{"compound": "Al3As2Sb", "space_group": "I-4m2", "system": "at a pressure of 4 GPa", "method": "mTASK", "theoretical energy band gap [eV]": 2.15}
{"compound": "In3AlSb2As2", "space_group": "C2", "system": "at 2 GPa", "method": "HSE06", "theoretical energy band gap [eV]": 0.99}
{"compound": "BaAlSiN3", "space_group": "P21", "method": "evGW0@r2SCAN", "theoretical energy band gap [eV]": 4.18}
{"compound": "MnRh2Ga intermetallic", "space_group": "Fm-3m", "system": "uniaxial strain ∥ [001]: +0.75%", "method": "r2SCAN", "theoretical energy band gap [eV]": 0.00}
{"compound": "Ge3Si5", "space_group": "R3m", "system": "uniaxial strain ∥ [0001]: -1.6%", "method": "r2SCAN", "theoretical energy band gap [eV]": 0.60}
{"compound": "lanthanum aluminum sulfide (La2Al2S)", "space_group": "R-3m", "method": "mBEEF", "theoretical energy band gap [eV]": 0.00}
{"compound": "Al2CaGe2O8", "space_group": "P-3", "method": "HSE06", "theoretical energy band gap [eV]": 5.67}
{"compound": "potassium strontium cadmium sulfide (K2SrCd2S4)", "space_group": "C2/m", "method": "HSE06", "theoretical energy band gap [eV]": 2.67}
{"compound": "vanadium carbide (V3C4)", "space_group": "Immm", "system": "at the lattice parameters of V3B4", "method": "AM05", "theoretical energy band gap [eV]": 0.00}
{"compound": "V2CoC", "space_group": "R3m", "system": "on the lattice of V2IrC", "method": "MS2", "remark": "doubtful", "theoretical energy band gap [eV]": 0.00}
{"compound": "tantalum tungsten carbide (TaW2C2)", "space_group": "Immm", "method": "OFR2", "theoretical energy band gap [eV]": 0.00}
{"compound": "yttrium nickel boride (YNiB2)", "space_group": "Amm2", "system": "at a pressure of 6 GPa", "method": "HISS", "theoretical energy band gap [eV]": 0.00}
{"compound": "ScPdCdZn intermetallic", "space_group": "F-43m", "method": "HSE03+SOC", "theoretical energy band gap [eV]": 0.00}
{"compound": "OSr2Te", "space_group": "P4/nmm", "system": "at the lattice parameters of Ba2OTe", "method": "r2SCAN", "theoretical energy band gap [eV]": 2.59}
{"compound": "VCu3Zn2", "space_group": "P4/mmm", "method": "HSE06", "theoretical energy band gap [eV]": 0.00}
{"compound": "titanium tantalum germanide (Ti2TaGe6)", "space_group": "C222", "method": "r2SCAN-L", "theoretical energy band gap [eV]": 0.00}
{"compound": "As2B3Sb", "space_group": "I-4m2", "system": "+2% (001) biaxial strain, out-of-plane dimension fixed", "method": "GW (G₀W₀@PBEsol)", "theoretical energy band gap [eV]": 1.24}
{"compound": "sodium rhodium sulfide (NaRhS2)", "space_group": "R-3m", "method": "TASK", "theoretical energy band gap [eV]": 1.42}
{"compound": "lithium barium titanium oxide (Li2BaTiO4)", "space_group": "I-42m", "system": "uniaxial strain ∥ [001]: -0.75%", "method": "PBEsol", "theoretical energy band gap [eV]": 4.54}
{"compound": "gallium aluminum nitride (GaAl3N4)", "space_group": "Amm2", "system": "+2% axial strain along [100] at fixed cross-section", "method": "DD-RSH-CAM", "theoretical energy band gap [eV]": 5.18, "lab value": "Al0.75Ga0.25N (alloy, wurtzite, P63mc): band gap 5.25 eV (film, 300 K, deep-UV photoluminescence)"}
{"compound": "HfVSi2C4", "space_group": "P3m1", "method": "WC", "theoretical energy band gap [eV]": 0.00}
{"compound": "CSnZr2", "space_group": "R-3m", "system": "at the lattice parameters of Ti2CSn", "method": "HSE06", "theoretical energy band gap [eV]": 0.00}
{"compound": "molybdenum silicide (Mo3Si2)", "space_group": "P4/mbm", "method": "PBEsol", "theoretical energy band gap [eV]": 0.00}
{"compound": "titanium rhenium tin sulfide (TiReSn2S8)", "space_group": "C2/m", "method": "HSE06", "theoretical energy band gap [eV]": 0.00}
{"compound": "sodium indium gallium hydride (Na2InGaH4)", "space_group": "Amm2", "system": "uniaxial strain ∥ [001]: +2.4%", "method": "QSGW", "theoretical energy band gap [eV]": 2.26}
{"compound": "potassium lanthanum hafnium oxide (KLaHf2O6)", "space_group": "C2/m", "method": "r2SCAN", "theoretical energy band gap [eV]": 4.23}
{"compound": "potassium thallium vanadium selenide (K2TlVSe4)", "space_group": "I-42m", "system": "uniaxial strain ∥ [001]: -1%", "method": "HSE06", "theoretical energy band gap [eV]": 2.23}
{"compound": "Al2CO", "space_group": "I-42d", "method": "B3LYP", "theoretical energy band gap [eV]": 3.48}
{"compound": "ScMn5 intermetallic", "space_group": "F-43m", "method": "PBEsol", "remark": "not the ground state", "theoretical energy band gap [eV]": 0.00}
{"compound": "cesium rubidium sulfide (CsRb3S2)", "space_group": "P-4m2", "method": "HSEsol", "theoretical energy band gap [eV]": 2.79}
{"compound": "AsCoO4", "space_group": "C2/m", "system": "-2.4% equibiaxial strain in (100)", "method": "HSE06+D3(BJ)", "theoretical energy band gap [eV]": 4.50}
{"compound": "BaLa4O10SrZn2", "space_group": "I422", "method": "TASK", "theoretical energy band gap [eV]": 4.43}